Calculated properties

## Ag3 F1 O4 Se1 (P-43m)
DFT (r2SCAN) results
G: 5.5 GPa
Young modulus: 16.1 GPa
Poisson's ratio: 0.46
ρ: 6.08 g/cm³
modulus of hydrostatic compression: 71.4 GPa
AU: 1.0

## Br2 Cl1 In1 (C2)
r2SCAN+rVV10 results
G: 9.0 GPa
Young modulus: 22.7 GPa
Poisson's ratio: 0.27
ρ: 4.37 g/cm³
modulus of hydrostatic compression: 15.3 GPa
AU: 1.4

## Zn2AlTe4 (zinc aluminum telluride) (P-42m)
r2SCAN+rVV10 results
G: 7.1 GPa
Young modulus: 20.1 GPa
Poisson's ratio: 0.41
ρ: 5.34 g/cm³
modulus of hydrostatic compression: 37.7 GPa
AU: 4.6

## BaMnRuP2 (barium manganese ruthenium phosphide) (I-4m2)
DFT (r2SCAN) results
G: 48.7 GPa
Young modulus: 122 GPa
Poisson's ratio: 0.26
ρ: 5.99 g/cm³
modulus of hydrostatic compression: 83.0 GPa
AU: 0.30

## Ir2SnP (iridium tin phosphide) (P2_1/c)
DFT (r2SCAN) results
G: 73.1 GPa
Young modulus: 181 GPa
Poisson's ratio: 0.24
ρ: 13.1 g/cm³
modulus of hydrostatic compression: 104 GPa
AU: 0.67

## O12 Rh2 Se4 Sr1 (P2/m)
DFT (r2SCAN) results
G: 34.7 GPa
Young modulus: 88.3 GPa
Poisson's ratio: 0.27
ρ: 5.01 g/cm³
modulus of hydrostatic compression: 60.4 GPa
AU: 0.81

## Zr-Pb-Sn compound Zr5Pb3Sn (P6_3/mcm)
DFT (r2SCAN) results
G: 62.6 GPa
Young modulus: 156 GPa
Poisson's ratio: 0.25
ρ: 9.57 g/cm³
modulus of hydrostatic compression: 104 GPa
AU: 0.05

## NbVC (P3m1)
DFT (r2SCAN) results
G: 80.9 GPa
Young modulus: 217 GPa
Poisson's ratio: 0.34
ρ: 6.90 g/cm³
modulus of hydrostatic compression: 228 GPa
AU: 4.5

## ScCuGe (P-62m)
DFT (r2SCAN) results
G: 75.3 GPa
Young modulus: 185 GPa
Poisson's ratio: 0.23
ρ: 6.23 g/cm³
modulus of hydrostatic compression: 114 GPa
AU: 0.14

## Sr4GeAs4 (P42/nmc)
r2SCAN+rVV10 results
G: 28.4 GPa
Young modulus: 70.8 GPa
Poisson's ratio: 0.25
ρ: 4.59 g/cm³
modulus of hydrostatic compression: 46.8 GPa
AU: 0.22

## As4 P1 Rh10 (R-3m)
DFT (r2SCAN) results
G: 80.1 GPa
Young modulus: 214 GPa
Poisson's ratio: 0.34
ρ: 9.98 g/cm³
modulus of hydrostatic compression: 216 GPa
AU: 1.1

## LaRh2Ga2 (I4/mmm)
DFT (r2SCAN) results
G: 46.8 GPa
Young modulus: 123 GPa
Poisson's ratio: 0.31
ρ: 8.54 g/cm³
modulus of hydrostatic compression: 108 GPa
AU: 0.31

## SrCaPd2As2 (strontium calcium palladium arsenide) (P-3m1)
DFT (r2SCAN) results
G: 30.5 GPa
Young modulus: 80.3 GPa
Poisson's ratio: 0.32
ρ: 6.02 g/cm³
modulus of hydrostatic compression: 67.4 GPa
AU: 0.49

## Ba2Ir3 (Cmce)
DFT (r2SCAN) results
G: 27.8 GPa
Young modulus: 74.5 GPa
Poisson's ratio: 0.34
ρ: 11.4 g/cm³
modulus of hydrostatic compression: 72.6 GPa
AU: 0.42

## yttrium monosilicate (Pnma)
DFT (r2SCAN) results
G: 82.4 GPa
Young modulus: 211 GPa
Poisson's ratio: 0.28
ρ: 4.80 g/cm³
modulus of hydrostatic compression: 160 GPa
AU: 0.28
measured: Y2SiO5 (C2/c): Poisson's ratio 0.31 (polycrystal, impulse excitation), density 4.54 g/cm³; Y2SiO5 (X2, C2/c): shear modulus 47 GPa (ceramic), bulk modulus 108 GPa (ceramic); Y2SiO5 (phase not stated): Young's modulus 123 GPa

## LaZrSb (lanthanum zirconium antimonide) (P4/nmm)
r2SCAN+rVV10 results
G: 38.1 GPa
Young modulus: 98.0 GPa
Poisson's ratio: 0.29
ρ: 6.94 g/cm³
modulus of hydrostatic compression: 76.0 GPa
AU: 0.75

## Mo2 Se1 Te3 (P-6m2)
r2SCAN+rVV10 results
G: 30.9 GPa
Young modulus: 74.5 GPa
Poisson's ratio: 0.20
ρ: 7.44 g/cm³
modulus of hydrostatic compression: 34.8 GPa
AU: 2.3

## Sc6P2SeS3 (C2/m)
DFT (r2SCAN) results
G: 64.2 GPa
Young modulus: 158 GPa
Poisson's ratio: 0.23
ρ: 3.78 g/cm³
modulus of hydrostatic compression: 98.0 GPa
AU: 0.51

## P4 Pd1 Si3 (I-42m)
DFT (r2SCAN) results
G: 57.4 GPa
Young modulus: 147 GPa
Poisson's ratio: 0.28
ρ: 3.58 g/cm³
modulus of hydrostatic compression: 110 GPa
AU: 0.41

## C2H6Br2SSe (P2_1/c)
r2SCAN+rVV10 results
G: 5.0 GPa
Young modulus: 13.2 GPa
Poisson's ratio: 0.31
ρ: 2.81 g/cm³
modulus of hydrostatic compression: 11.2 GPa
AU: 3.0

## AgInF4 (silver indium fluoride) (P2_1/c)
DFT (r2SCAN) results
G: 18.3 GPa
Young modulus: 49.1 GPa
Poisson's ratio: 0.34
ρ: 5.65 g/cm³
modulus of hydrostatic compression: 44.0 GPa
AU: 2.5

## Rh2 S1 Te3 Y6 (C2/m)
r2SCAN+rVV10 results
G: 36.0 GPa
Young modulus: 92.6 GPa
Poisson's ratio: 0.29
ρ: 6.14 g/cm³
modulus of hydrostatic compression: 71.8 GPa
AU: 0.44

## Sr-Pt-Au compound Sr4PtAu3 (Pmm2)
DFT (r2SCAN) results
G: 21.2 GPa
Young modulus: 55.2 GPa
Poisson's ratio: 0.30
ρ: 8.23 g/cm³
modulus of hydrostatic compression: 46.1 GPa
AU: 0.21

## B1 O3 P1 Sr3 (P6_3/mmc)
DFT (r2SCAN) results
G: 41.4 GPa
Young modulus: 101 GPa
Poisson's ratio: 0.22
ρ: 3.83 g/cm³
modulus of hydrostatic compression: 58.3 GPa
AU: 0.40

## Tl3Al7S12 (thallium aluminum sulfide) (P2_1)
DFT (r2SCAN) results
G: 15.2 GPa
Young modulus: 38.0 GPa
Poisson's ratio: 0.25
ρ: 3.61 g/cm³
modulus of hydrostatic compression: 25.0 GPa
AU: 0.19

## Au4 Ge1 Si3 Sr2 (P-4m2)
DFT (r2SCAN) results
G: 30.9 GPa
Young modulus: 83.2 GPa
Poisson's ratio: 0.35
ρ: 9.13 g/cm³
modulus of hydrostatic compression: 90.0 GPa
AU: 0.08

## Ir-Pd-Al compound Ir4PdAl5 (P4/mmm)
DFT (r2SCAN) results
G: 118 GPa
Young modulus: 301 GPa
Poisson's ratio: 0.28
ρ: 12.3 g/cm³
modulus of hydrostatic compression: 228 GPa
AU: 0.34

## Y2Ni4Ga3Si (yttrium nickel gallium silicide) (P-4m2)
DFT (r2SCAN) results
G: 45.6 GPa
Young modulus: 122 GPa
Poisson's ratio: 0.34
ρ: 6.88 g/cm³
modulus of hydrostatic compression: 127 GPa
AU: 0.79

## K2TlPaSe4 (potassium thallium protactinium selenide) (P2/m)
r2SCAN+rVV10 results
G: 17.7 GPa
Young modulus: 44.4 GPa
Poisson's ratio: 0.26
ρ: 5.50 g/cm³
modulus of hydrostatic compression: 29.9 GPa
AU: 0.59

## GaCrIrO6 (gallium chromium iridium oxide) (P4_2nm)
r2SCAN+U results
G: 108 GPa
Young modulus: 280 GPa
Poisson's ratio: 0.30
ρ: 7.49 g/cm³
modulus of hydrostatic compression: 232 GPa
AU: 1.7

## Sc2CuGa (Fm-3m)
DFT (r2SCAN) results
G: 52.5 GPa
Young modulus: 132 GPa
Poisson's ratio: 0.26
ρ: 5.18 g/cm³
modulus of hydrostatic compression: 92.4 GPa
AU: 0.48

## MgRh6As4 (magnesium rhodium arsenide) (P-6m2)
DFT (r2SCAN) results
G: 56.7 GPa
Young modulus: 155 GPa
Poisson's ratio: 0.37
ρ: 9.37 g/cm³
modulus of hydrostatic compression: 190 GPa
AU: 0.16